Compound  Symmetry  Case  lab value  Theory  Remark  Result
C6Cl4O2  P21/c  +1.5% biaxial strain in the (001) plane  -  GW (G0W0@r2SCAN)  -  calculated band-gap energy 4.26 eV
SnWS₂Se₂  C2/m  -  -  HLE17  -  DOS within ~0.2 eV of E_F 0.403 states/eV per atom
CaRhBr₆  R3̄  -  -  PBEsol+DMFT  -  largest persistent d-electron local moment in the paramagnet 0.208 μ_B; largest instantaneous d-shell magnetic moment 1.258 μ_B; quasiparticle mass enhancement 1.085
FeCo₂Ga  P4/mmm  -  FeCo2Ga (Fm-3m): volume = 11.80 Å³/atom (diffraction)  DFT-PBEsol  -  volume 11.2 Å³ per atom
In₃AlP₂As₂  Cmm2  -  -  DFT (r2SCAN)  -  formation energy from the elements -0.44 eV atom⁻¹
Ce2CuAuO2S2  P21/m  -  -  DFT-PBEsol  -  theoretical density 8.234 g cm⁻³; average nearest-neighbour interatomic distance 2.395 Å; a-axis length 7.803 Å; cell parameter along the b axis 3.766 Å; lattice parameter c 8.803 Å; cell angle beta (conventional cell) 96.87 °
Ti₃Si₅C₈  P3m1  -1% biaxial strain in the (11-20) plane  -  hybrid DFT (HSE06)  -  ε_⊥ (normal to the (112̄0) plane) 0.590 %
BaLa₃Te₄  Cmmm  -  -  DFT (r2SCAN)  -  DOS within ~0.2 eV of E_F 0.601 states/eV per atom
VMnPd₆  P4/mmm  -  -  DFT-PBEsol  -  elastic stiffness coefficient c13 169.8 GPa; elastic stiffness coefficient c33 275.4 GPa; elastic stiffness coefficient c44 127.6 GPa; maximum site-projected spin moment 3.958 μ_B; ν_VRH 0.311; polycrystalline longitudinal sound velocity 5.389 km s⁻¹
TaMnCo₂  P4/mmm  spins parallel  -  DFT (r2SCAN)  -  total magnetic moment per atom 0.95 μB per atom
Y₄Co₂Sn₅  C2/m  +1% biaxial strain in the (010) plane, other dimensions held  -  hybrid DFT (HSE06)  -  DOS within ~0.4 eV of E_F 0.434 states/eV per atom; strain energy 2.744 meV/atom; direction-averaged in-plane stress σ_ip (positive for tension) 1.829 GPa
Ti2Sn  P63/mmc  +1.5% uniaxial strain along [11-20]  unstrained Ti2Sn (P63/mmc): volume = 17.81 Å³/atom (diffraction)  HISS  -  volume 17.9 Å³ per atom
WAs2  C2/m  +2.4% biaxial strain in the (100) plane  -  TM  -  589 nm reflectivity 48.43 %; refractive index at 589 nm 4.415; extinction coefficient at 589 nm 2.219; refractive index at 193 nm 1.674; extinction coefficient at 193 nm 2.973
ZrSe₃ (zirconium triselenide)  P2₁/m  +3% biaxial strain in the (001) plane  unstrained ZrSe3 (P21/m): volume = 23.74 Å³/atom (diffraction)  vdW-DF-C09  -  volume 24.5 Å³ per atom
BaHOBr  P63mc  -  -  hybrid DFT (HSE06)  doubtful: it includes the strain energy of another functional's geometry  formation energy from the elements -2.17 eV atom⁻¹
TiV2NiSi2  R-3m  -  -  SevenNet-l3i5 (machine-learned potential)  -  formation energy from the elements -0.06 eV atom⁻¹